First-principles data

At the G0W0+BSE level, CdZrSi2O7 (C2, #5) (-1.5% uniaxial strain parallel to [100]) shows an electron–hole binding energy of the lowest direct excitonic state of 0.602 eV, an optical gap (lowest bright exciton) of 5.943 eV and an index of refraction at 589 nm (excitons included) of 1.839.
According to vdW-DF3-opt1, MgNb2O6 (P-31m, #162) has a volume of 11.5 Å^3/atom. In experiments on MgNb2O6 (Pbcn), the volume is 11.31 Å³/atom (diffraction).
At the DFT-PBEsol level, Ca2Pt2Al (Immm, #71) (-0.75% uniaxial strain parallel to [001]) shows a D(E) averaged from about 0.2 eV below to about 0.2 eV above EF of 0.427 states/eV per atom, a ΔE vs. the undeformed cell of 0.367 meV atom⁻¹ and a uniaxial normal stress (compression negative) of -0.653 GPa.
According to DFT-HSE06, CsPH (C2/m, #12) (using the CsAsH cell parameters) has a calculated direct gap Eg,dir of 1.694 eV.